First-principles data

Crystal; Symmetry; Functional; Remark; Result; measured
SrBiMn2O6; I4mm, No. 107; r2SCAN+U; -; "states at the Fermi level per eV per atom of its element (Sr 4d) 0.001; states at the Fermi level per eV per atom of its element (Bi 6s) 0.001; states at the Fermi level per eV per atom of its element (Bi 6p) 0.004; states at the Fermi level per eV per atom of its element (Mn 3d) 0.27; states at the Fermi level per eV per atom of its element (O 2p) 0.058"; -
Sr2ZnPN; P21/m; r²SCAN; -; "gap slope with pressure -13.5 meV/GPa; theoretical gap slope with log volume 0.79 eV; hydrostatic bulk modulus 58.9 GPa"; -
TlHoF6; R-3, No. 148; r²SCAN; -; mean electron effective mass 0.84 m_e; -
MoCr3N; Pm-3m, No. 221; r²SCAN; -; states at the Fermi level 0.48 per eV per atom; -
ZrNbMn4; R3m, No. 160; r²SCAN; -; "nearest neighbours (Mn–Mn) 2.51 Å; nearest neighbours (Zr–Mn) 2.91 Å; nearest neighbours (Nb–Mn) 2.92 Å"; -
CuZnSeS; R3m, No. 160; r²SCAN; -; "electrons per atom (filled shells, S 3p) 4.9; band centre from the Fermi level (filled shells, S 3p) -3.24 eV"; -
HfAsTe; Immm, No. 71; r²SCAN; -; "field gradient Vzz (Hf) -9.77 ×10²¹ V/m²; field gradient's asymmetry (Hf) 0.04; quadrupole coupling size (Hf) 796 MHz; highest NQR line (Hf) 171 MHz; field gradient Vzz (As) 24.1 ×10²¹ V/m²; field gradient's asymmetry (As) 0.20"; -
CuAu-ordered CuInS2; -; r²SCAN; -; mean electron effective mass 0.10 m_e; CuInS2 (I-42d): electron mass = 0.16 m_e
BaAu4Bi; F-43m, No. 216; r²SCAN; -; "states at the Fermi level per eV per atom of its element (Ba 5d) 0.21; states at the Fermi level per eV per atom of its element (Au 5d) 0.056; states at the Fermi level per eV per atom of its element (Bi 6s) 0.053; states at the Fermi level per eV per atom of its element (Bi 6p) 0.59"; -
Ba2Rh3; Fdd2, No. 43; r²SCAN; -; states at the Fermi level 0.91 per eV per atom; -
Co3Ni2; R-3m, No. 166; r²SCAN; -; "colour CIELAB (L*) 84; colour CIELAB (a*) 1; colour CIELAB (b*) 2; colour CIELAB (C*) 2"; -
RbPdAuCl6; Cm; r2SCAN+rVV10; -; "energy above hull 69 meV/atom; cohesive energy 2.84 eV/atom; density 4.11 g/cm³; formation energy with spin-orbit coupling -0.964 eV/atom"; -
Cu2Se3O6; P-1, No. 2; HSE06; -; "sizes of the largest moments within atomic spheres (Cu) 0.70 μB; sizes of the largest moments within atomic spheres (O) 0.16 μB"; -
Sr2PdSb3; Pmm2, No. 25; r2SCAN+rVV10; -; "width of hyperbolic range 0.20 eV; mean interband ε2 from 800 to 2500 nm 21"; -
Ca2Rh4InSn3; P-4m2, No. 115; r²SCAN; -; "plasma frequency 3.86 eV; rms Fermi velocity 5.12 ×10⁵ m/s; resistivity times mean free path 18.0 ×10⁻¹⁶ Ω m²; lowest plasma frequency 3.37 eV; highest plasma frequency 4.08 eV; resistivity times mean free path along best axis 15.6 ×10⁻¹⁶ Ω m²"; -
CuSc2NpO8; C2/m; r2SCAN+U; Its Cu is formally divalent, but has no moment here. Opposed spins weren't tried, and may lie lower and have a far wider gap, so this state and its values may be false; "field gradient Vzz (Cu) -16.8 ×10²¹ V/m²; field gradient's asymmetry (Cu) 0.17; quadrupole coupling size (Cu) 89.2 MHz; highest NQR line (Cu) 44.8 MHz; field gradient Vzz (Sc) -2.82 ×10²¹ V/m²; field gradient's asymmetry (Sc) 0.13"; -